First-principles data

| Formula | Symmetry | Case | Method | Result | experiment |
|---|---|---|---|---|---|
| Li₃FeN₂ | Ibam | uniaxially strained by -2.4% along [010] | PBEsol | lattice parameter a 4.761 Å; cell length b 9.173 Å; c 4.622 Å; ρ 3.445 g/cm^3; average nearest-neighbor distance ⟨dNN⟩ 1.965 Å; d_min(N–first shell) 1.882 Å | Li3FeN2 (Ibam): a = 4.872, b = 9.677, c = 4.792 Å (powder, X-ray diffraction, on the paper's own axes) |
| Pb₂ZrHfO₆ | P4/mmm | - | PBE | lattice parameter a 4.169 Å; c 8.342 Å; ρ 8.932 g/cm^3; average nearest-neighbor distance ⟨dNN⟩ 2.252 Å | - |
| InTe | I4/mcm | - | PBEsol | lattice parameter a 8.293 Å; c 7.084 Å; ρ 6.610 g/cm^3; average nearest-neighbor distance ⟨dNN⟩ 3.001 Å | a = 8.444, c = 7.136 Å (B37), density 6.29 g/cm³ (tetragonal) |
| Li₂IrReO₆ | R3̄ | - | PBE | lattice parameter a 5.143 Å; c 13.34 Å; ρ 7.958 g/cm^3; average nearest-neighbor distance ⟨dNN⟩ 1.933 Å | - |
| RuVO4 | Cmmm | +1.5% biaxial strain in the (001) plane | PBEsol | lattice parameter a 6.618 Å; cell length b 6.720 Å; c 2.711 Å; ρ 5.949 g/cm^3; average nearest-neighbor distance ⟨dNN⟩ 1.916 Å; d_min(V–first shell) 1.898 Å | - |
| half-Heusler TiPtGe | F-43m | +0.5% biaxial strain in the (111) plane | PBEsol | lattice parameter a 5.932 Å; ρ 10.04 g/cm^3; average nearest-neighbor distance ⟨dNN⟩ 2.561 Å; d_min(Pt–first shell) 2.560 Å; largest Pt–ligand distance in the first coordination shell 2.571 Å; strain perpendicular to the (111) plane -0.387 % | unstrained TiPtGe (F-43m): a = 5.935 Å (powder, diffraction) |
| hexagonal Ge₂Sb₂Te₅ | P3̄m1 | under 3 GPa | rev-vdW-DF2 | lattice parameter a 4.201 Å; c 16.64 Å; ρ 6.701 g/cm^3; average nearest-neighbor distance ⟨dNN⟩ 2.957 Å; d_min(Te–first shell) 2.930 Å; largest Te–ligand distance in the first coordination shell 3.141 Å | Ge2Sb2Te5 (trigonal, P-3m1) at ambient pressure: a = 4.225 Å, density 6.441 g/cm³ (X-ray density) |
| HfCl₄ | P2/c | - | PBE+D3(BJ) | lattice parameter a 6.312 Å; cell length b 7.376 Å; c 6.186 Å; ρ 3.899 g/cm^3; average nearest-neighbor distance ⟨dNN⟩ 2.385 Å; β (conventional cell) 108.7 deg | a = 6.327, b = 7.377, c = 6.2 Å (diffraction, on the paper's own axes), density 3.9 g/cm³ |